plumbous oxide in Fm3̄m was studied in GGA-PBEsol, where its cell volume per atom equals 17.4 Å³ per atom. When PbO (P4/nmm) is measured, the volume is 19.64 Å³/atom (2 K, diffraction).
LaYO3 in C2/m was studied in HSE06 hybrid DFT, where its cell volume per atom equals 15.0 Å³ per atom.
Within PET-OMat-S (machine-learned potential), Li₂Cu₂In₈AsP₃S₈ in Pm is found to have a cell volume per atom of 24.0 Å³ per atom.
PuCl3 in P63/m was studied in CHGNet 0.3.0 (machine-learned potential), where its cell volume per atom equals 26.0 Å³ per atom. In experiments on PuCl3 (P63/m), the volume is 24.99 Å³/atom (diffraction).
Zr₄PdPt₃Ge₄ in Pm was studied in r2SCAN meta-GGA, where its cell volume per atom equals 17.1 Å³ per atom.
NiIn₆ in P4/mmm was studied in MACE-MPA-0 (machine-learned potential), where its cell volume per atom equals 24.2 Å³ per atom.
Within GFN1-xTB (tight binding), Nb₈Zr in C2/m is found to have a cell volume per atom of 19.8 Å³ per atom.
Within GGA-PBEsol, Au₆Zn₈Ga in R3̄ is found to have a cell volume per atom of 17.0 Å³ per atom.
ordered Mg₀.₇₅Zn₀.₂₅O in Cm was studied in GGA-PBEsol, where its cell volume per atom equals 11.8 Å³ per atom.
Within r2SCAN meta-GGA, Sc₃As₂S in C2/c is found to have a cell volume per atom of 19.7 Å³ per atom.
Fe₂NiAs in I4/mmm was studied in r2SCAN meta-GGA, where its cell volume per atom equals 12.2 Å³ per atom.
Y₂Cu₂Ga in C2/c was studied in r2SCAN meta-GGA, where its cell volume per atom equals 19.5 Å³ per atom.
CrCoB in Fmmm was studied in GGA-PBEsol, where its cell volume per atom equals 8.7 Å³ per atom.
Au₅Ag₄In₂ in Pbam was studied in r2SCAN meta-GGA, where its cell volume per atom equals 18.7 Å³ per atom.
Within GGA-PBEsol, Y₅AgSe₂S₂ in C2/m is found to have a cell volume per atom of 22.2 Å³ per atom.
ZnCdO4 in P21/c was studied in GGA-PBEsol, where its cell volume per atom equals 11.0 Å³ per atom.
Within GGA-PBEsol, NbW₅Ga₂ in P4̄m2 is found to have a cell volume per atom of 15.4 Å³ per atom.
La4HfTi2O12 in R-3 was studied in MACE-MPA-0 (machine-learned potential), where its cell volume per atom equals 13.0 Å³ per atom.
Within rVV10, Li₂ReI₆ in P3̄1m (remark: not the ground state) is found to have a cell volume per atom of 32.8 Å³ per atom.
Within PET-MAD-S 1.6 (machine-learned potential), La₄BBrCl₄ in C2/m is found to have a cell volume per atom of 30.9 Å³ per atom.
Within PET-MAD-S 1.6 (machine-learned potential), PdGaF6 in P-1 is found to have a cell volume per atom of 12.1 Å³ per atom.
CoPt₃ in I4/mmm was studied in MACE-MPA-0 (machine-learned potential), where its cell volume per atom equals 14.7 Å³ per atom. Experiment gives CoPt3 (Pm-3m) a volume of 14.06 Å³/atom (diffraction).
Within GGA-PBEsol, Ti2MoAl2 in P-1 is found to have a cell volume per atom of 15.6 Å³ per atom.
Within PET-OMAD-S (machine-learned potential), Ca₃Cu₃AsPSb in P6̄2c is found to have a cell volume per atom of 18.6 Å³ per atom.